Compound & Symmetry & Case & Functional & Remark & Result & lab value \\
\hline
TaAs$_{2}$ & P6$_{2}$22 & external pressure of 10 GPa & SevenNet-0 (machine-learned potential) & without LO-TO splitting & highest zone-center phonon frequency 210 cm⁻¹ & TaAs2 (C2/m): highest zone-centre phonon 286 cm⁻¹ (by Raman scattering, on a single crystal) \\
NbRu$_{4}$Mo & P$\bar{6}$m2 & - & PET-OMat-S (machine-learned potential) & - & lowest optical phonon at the zone centre (negative if imaginary) 91.22 cm⁻¹ & - \\
VWAl & Cmcm & - & optB88-vdW & - & density of states within about 0.2 eV of the Fermi level 0.469 states/eV per atom & - \\
Ra3Sr3S5O & Cm & - & PET-MAD-S 1.6+D3(BJ) (machine-learned potential) & - & bulk modulus 39 GPa & - \\
Rh$_{2}$CuAl & P4/mmm & - & PET-OMat-S (machine-learned potential) & - & volume 13.2 Å³ per atom & - \\
Mg$_{3}$HgO$_{4}$ & P$\bar{4}$3m & - & SevenNet-0 (machine-learned potential) & - & bulk modulus 107 GPa & - \\
SrMg$_{2}$Hf$_{2}$O$_{7}$ & I4/mmm & - & HSE06+BSE & - & binding energy of the lowest direct exciton 0.652 eV; energy of the lowest bright exciton 5.242 eV; refractive index at 589 nm with excitons 1.962 & - \\
Ba$_{4}$CuAg$_{7}$ & Fmm2 & - & PBEsol & - & volume 27.7 Å³ per atom & - \\
Li2SiO3 & Cc & - & PBEsol & - & shear modulus (Hill average) 45.72 GPa; Young's modulus (Hill average) 113.6 GPa; Poisson's ratio (Hill average) 0.242; longitudinal speed of sound in a polycrystal 7.282 km/s; transverse speed of sound in a polycrystal 4.246 km/s & - \\
Sc$_{2}$InAlN$_{4}$ & Pm & - & r²SCAN+rVV10 & - & computed band gap 2.22 eV & - \\
BaZnOPo & P6$_{3}$mc & - & TASK & - & computed smallest direct gap 2.363 eV & - \\
RbReCl$_{6}$ & R$\bar{3}$ & - & r2SCAN & without LO-TO splitting & highest zone-center phonon frequency 372 cm⁻¹ & - \\